* CaSiN2 (P4/nmm): DFT (r2SCAN) absorption edge at α = 10 μm⁻¹ 3.697 eV, spectral reflectance at 589 nm 15.95 %, real refractive index (589 nm) 2.329, imaginary refractive index (589 nm) 0.022, real refractive index (193 nm) 2.612, imaginary refractive index (193 nm) 0.884
* MnGeI4 (C2/m): rVV10 E_form -0.72 eV per atom
* SnFe3Ge (R-3m), moments aligned in the same direction: PBEsol+SOC magnetic moment 1.14 Bohr magnetons per atom
* MoV2O8 (Cmm2), -1.5% strain applied along the [100] axis: PBEsol+U electron effective mass m* 1.06 m_0
* LiCa2RuO6 (I4/m), +1.6% uniaxial strain along [110]: hybrid DFT (HSE06) (remark: doubtful: the cells may differ in a second way, such as a distortion that only some of them made, so their differences needn't come from the stated change) highest spin moment of any atom 0.564 μ_B, ΔE vs. the undeformed cell -19.26 meV/atom, stress along the uniaxial loading direction (positive for tension) 0.746 GPa
* BaAg2ZnPb (Imm2): mBEEF (remark: doubtful: it includes the strain energy of another functional's geometry) E_form -0.33 eV per atom
* ordered Mg1.5Zn0.5SnO3 (P4mm), at 3 gigapascals: DFT (LDA) theoretical band gap 1.34 eV
* MnNi6Hg (P4/mmm): DFT (PBEsol) density of states within about 0.2 eV of the Fermi energy 1.188 states/eV per atom, spin polarization ratio near the Fermi energy -25.45 %, highest spin moment of any atom 3.076 μ_B, magnetocrystalline anisotropy K per atom (K > 0 for an easy axis) 0.002 meV/atom, K_MCA (> 0 for an easy axis) 0.033 MJ/m³, local orbital moment on the most magnetic species 0.020 μ_B
* CS2 (P42/mnm), at 2 GPa: hybrid DFT (HSE06) theoretical lowest direct band-gap energy E_dir 3.365 eV
* LaCuNiGe2 (I-4m2): DFT (PBEsol) mass per unit volume 7.841 g/cm³, average nearest-neighbour interatomic distance 2.563 angstrom, cell length a 4.172 angstrom, cell parameter along the c axis 9.889 angstrom, mean distance d_avg of the 16 nearest atoms from the La site 3.226 angstrom
* PbSb2O6-type MnSb2O6: DFT (r2SCAN) magnetic moment 0.56 Bohr magnetons per atom [experiment: saturation moment per atom = 0.5444 μB (powder, in a saturating field, 2.4 K, pulsed-field magnetisation up to 25 T)]
* MgFeHf2 (P4/mmm): DFT (PBEsol) softest optical mode frequency at q = 0 (negative if unstable) 39.92 cm^-1